Computed values

Sc2FeSe4 [Fd-3m, no. 227] by LDA -> maximum spin magnetic moment on a single atom 3.466 Bohr magnetons
GeSi7 [R3m, no. 160], +2% biaxial strain in the (0001) plane by CHGNet 0.3.0 (machine-learned potential) -> mean atomic volume 21.3 Å³ per atom
Au (gold) by r²SCAN -> mean atomic volume 17.5 Å³ per atom; vs experiment: volume = 16.88 Å³/atom (293 K, diffraction)
PdTa2S3Se3, two-dimensional (2D) nanosheet by PBE (remark: doubtful) -> WF 5.32 eV
ZnHgI4 [P-4m2], -2.4% biaxial strain in the (001) plane by PBE+D3(BJ) -> frequency of the lowest Γ-point optical mode (negative values denote imaginary frequencies) 13.93 cm⁻¹
Hf2Ta3C5 [C2/m, no. 12], -3% uniaxial strain along [010] by LDA -> DOS within ~0.2 eV of E_F 0.277 states/eV per atom
Cd3Zn5 [Pmm2, no. 25] by LDA (VWN) -> DOS within ~0.2 eV of E_F 0.273 states/eV per atom
InGaP2 [R-3m, no. 166] by LAK -> DOS within ~0.2 eV of E_F 0.477 states/eV per atom
Ag2Pb [P6/mmm, no. 191] by r²SCAN (remark: doubtful) -> DOS within ~0.2 eV of E_F 0.290 states/eV per atom, mean magnitude of the group velocity on the Fermi surface 9.255 10⁵ m/s
Bi2Se3, sheet, +3% biaxial strain in its plane by HSE06 -> theoretical electronic band gap 1.16 eV
HfTaCN [P3m1] by LAK -> DOS within ~0.2 eV of E_F 0.175 states/eV per atom, mean magnitude of the group velocity on the Fermi surface 5.250 10⁵ m/s
Cd2SeTe [P-4m2, no. 115] by rSCAN -> theoretical electronic band gap 0.88 eV
PbGeS2 [Pmc21, no. 26] by rev-vdW-DF2 -> ΔH_f -0.52 eV/atom
YZnGaO4 [R3m, no. 160] by BLYP -> theoretical electronic band gap 2.50 eV
HfNbN2 [P4/mmm, no. 123] by MACE-MPA-0 (machine-learned potential) -> ΔH_f -1.39 eV/atom
Y2O3 (yttrium oxide) [P-4m2, no. 115] by SevenNet-l3i5 (machine-learned potential) -> mean atomic volume 16.1 Å³ per atom; vs experiment: Y2O3 (Ia-3): volume = 14.89 Å³/atom (diffraction)